Calculated properties

In2GaAl3N6 (Cm), (001) plane strained biaxially by -2.25% / DFT (PBE) / calculated smallest direct gap 1.736 eV
Na2MgSn (P63/mmc), (0001) plane strained biaxially by -3% / DFT (PBEsol) / volume 25.8 Å³/atom; vs measured: unstrained Na2MgSn (P63/mmc): volume = 27.85 Å³/atom (293 K, diffraction)
K2AgVS4 (Fddd) / r2SCAN meta-GGA / volume 26.2 Å³/atom; vs measured: volume = 26.18 Å³/atom (diffraction)
Ga4PAs2Sb (Amm2) / PET-OMat-S (machine-learned potential) / volume 24.6 Å³/atom
ordered Ge0.25Si0.75 (P-4m2), (100) biaxial strain, ε_∥ = +2%, ε_⊥ = 0 / DFT (PBE) / energy relative to the unstrained cell 10.43 meV/atom / mean in-plane stress, positive in tension 3.776 GPa
Pt5S4 (P21/c) / optB88-vdW / density of states within about 0.4 eV of the Fermi level 0.315 states/eV per atom
SrRuO3 (I4/mcm), uniaxial [110] strain of -1.2% / DFT-LDA / net moment 0.20 μB/atom; vs measured: unstrained SrRuO3 (orthorhombic perovskite, Pnma): saturation moment per atom = 0.32 μB (single crystal, magnetization)
ordered Mg0.75Zn0.25O (Pm-3m) / MACE-MPA-0 (machine-learned potential) / shear modulus (Hill average) 99.88 GPa / Young's modulus (Hill average) 247.1 GPa / energy relative to the C2/m structure -2.77 meV/atom